Zn8S7Se (P3m1, trigonal) by DFT-PBEsol => calculated smallest direct gap 1.570 eV
Cd10SSe9 (Cm, monoclinic), +4.5% shear, axes [010] and [100] by HSE06@PBE => calculated smallest direct gap 1.322 eV
TiZrHf2O8 (I-42m, tetragonal), under uniaxial strain of +1.6% in the [100] direction, other dimensions fixed by DFT-PBE => calculated smallest direct gap 3.403 eV
PbWO5 (Pm), on the lattice of HfWO5 by DFT-PBEsol => calculated smallest direct gap 1.624 eV
PdSeO4 (C2/c) by PBE0@PBE => calculated smallest direct gap 4.051 eV
GeSi2O6 (C2), +2.4% uniaxial strain along [001] by DFT-PBE => calculated smallest direct gap 4.881 eV
Mg5HgTe6 (P3m1), on the lattice of Cd5HgTe6 by HSE06@PBE => calculated smallest direct gap 1.671 eV
Zn2SSe (P3m1, trigonal) by DFT (LDA) => calculated smallest direct gap 1.341 eV
Mo2SSe3, nanosheet, biaxially strained in plane by +1.5% by PBE+rVV10L => calculated smallest direct gap 1.472 eV
MoW3O12 (P4, tetragonal) by HSE06@PBE => calculated smallest direct gap 2.054 eV
hafnium orthosilicate (HfSiO4) (Cmmm, orthorhombic) by LAK => calculated smallest direct gap 2.656 eV
ZrSnS4, sheet, +1.6% uniaxial strain in its plane, at right angles to a shortest lattice vector by GLLB-SC => calculated smallest direct gap 1.805 eV
anatase-type zirconium oxide, under uniaxial strain of +3% in the [001] direction, other dimensions fixed by WC => calculated smallest direct gap 4.138 eV [experiment: unstrained ZrO2 (monoclinic, P21/c): smallest direct gap = 5.3 eV (electron energy loss spectroscopy)]
rutile SnO2 (P42/mnm) by WC => calculated smallest direct gap 0.856 eV [experiment: band gap = 3.5 eV (n-type electrode)]
Sc2InYN4 (P2/m) by DFT-HSE06 => calculated smallest direct gap 1.888 eV
Mo4SeTe7 (Pm, monoclinic) by WC => calculated smallest direct gap 0.777 eV
AlB7N6P2 (Cm) by PBE+D3(BJ) => calculated smallest direct gap 0.889 eV
AlGa5P6 (Cm, monoclinic), -1% uniaxial deformation along [010] by DFT-PBEsol => calculated smallest direct gap 1.618 eV
Ag5SbS4 (Cmc21, orthorhombic) by HSE06@PBE => calculated smallest direct gap 1.299 eV [experiment: band gap = 1.62 eV (stephanite, powder, diffuse reflectance spectroscopy)]
lanthanum tantalate (LaTaO4) (C2/c, monoclinic) by HSE03 => calculated smallest direct gap 5.515 eV
SbNbTe5 (Pm, monoclinic) by DFT-PBE => calculated smallest direct gap 0.560 eV
sodium thioantimonate (Na3SbS4) (I-43m, cubic), -1% uniaxial deformation along [111] by DFT-PBEsol => calculated smallest direct gap 1.841 eV
CuPt-ordered AlInP2, (0001)-plane biaxial strain: -3.6% by GW (G0W0 from PBEsol) => calculated smallest direct gap 2.194 eV [experiment: In0.5Al0.5P (zincblende random alloy, F-43m): smallest direct gap = 2.6 eV (film, low-temperature optical absorption)]
zinc(II) selenide (ZnSe), cell parameters taken from MnSe by DFT-HSE06 => calculated smallest direct gap 2.077 eV [experiment: unstrained ZnSe (F-43m): band gap = 2.8 eV (0 K)]